{"formula": "ordered HgS0.25Se0.75", "sg": "Cm", "xc": "Stillinger-Weber (force field)", "V/N [A^3/atom]": 27.3}
{"formula": "La2ScAlO6", "sg": "Fm-3m", "xc": "MACE-MPA-0 (machine-learned potential)", "frequency of the lowest Γ-point optical mode (negative values denote imaginary frequencies) [cm-1]": -218.6}
{"formula": "Pt2CuAl", "sg": "P4/mmm", "case": "-1.5% uniaxial strain along [110]", "xc": "DFT-LDA", "remark": "doubtful", "uniaxial tensile stress (negative in compression) [GPa]": -4.773}
{"formula": "lithium manganese(III) oxide", "sg": "P2/c", "case": "pressure: 6 GPa", "xc": "TPSS", "total magnetic moment per atom [μ_B/atom]": 0.00}
{"formula": "GeBi2Se2Te2", "sg": "Pmm2", "xc": "HSE", "remark": "doubtful: the step to a band edge, which was taken from another method's bands, may not hold here", "calculated smallest direct gap [eV]": 0.566}
{"formula": "Al1 As2 Ga2 P1", "sg": "Imm2", "case": "uniaxial strain ∥ [001]: +2.4%", "xc": "GGA-PBE", "strain energy per atom [meV/atom]": 3.186, "uniaxial tensile stress (negative in compression) [GPa]": 1.961}
{"formula": "Ti1 W6", "sg": "Fmmm", "case": "ε_biax = +2.4% in the (001) plane", "xc": "EAM (force field)", "strain energy per atom [meV/atom]": 27.16, "average in-plane normal stress (+ tensile, − compressive) [GPa]": 10.72}
{"formula": "Br4 Cr4 O1 S3", "case": "atomically thin sheet", "xc": "PBE+U", "calculated Eg [eV]": 1.07}
{"formula": "B3 N2 P1", "sg": "Cm", "case": "uniaxial strain ∥ [010]: +2.4%", "xc": "DFT-LDA", "hole effective mass (harmonic mean over directions) [m₀]": 0.556}
{"formula": "C2 Ge1 Ti1", "sg": "P63mc", "xc": "PET-MAD-S 1.6 (machine-learned potential)", "second-order elastic constant C44 [GPa]": 63.40}
{"formula": "NbS", "sg": "F-43m", "xc": "r²SCAN", "V/N [A^3/atom]": 20.6, "lab value": "NbS (P-6m2): volume 15.55 Å³/atom (diffraction)"}
{"formula": "alpha-cristobalite silica", "sg": "P41212", "xc": "HSE06@PBE", "calculated smallest direct gap [eV]": 7.530, "lab value": "SiO2 (P42/mnm): optical gap 8.75 eV (single crystal, 290 K, optical absorption threshold)"}
{"formula": "Ga4 In3 Sb7", "sg": "R3m", "xc": "r²SCAN", "V/N [A^3/atom]": 31.6}
{"formula": "Hf1 Pt1 S4", "sg": "P2/m", "xc": "r2SCAN+D3(BJ)", "V/N [A^3/atom]": 20.5}
{"formula": "ordered ZnS0.5Te0.5", "sg": "P3m1", "case": "uniaxial strain ∥ [1-100]: -1.5%", "xc": "GGA-PBEsol", "V/N [A^3/atom]": 23.2}
{"formula": "AlF3", "sg": "Pm-3m", "xc": "PET-MAD-S 1.6 (machine-learned potential)", "E_form [eV atom⁻¹]": -3.87, "lab value": "AlF3 (hexagonal, R-3c): formation enthalpy -1504.1 kJ/mol (298 K)"}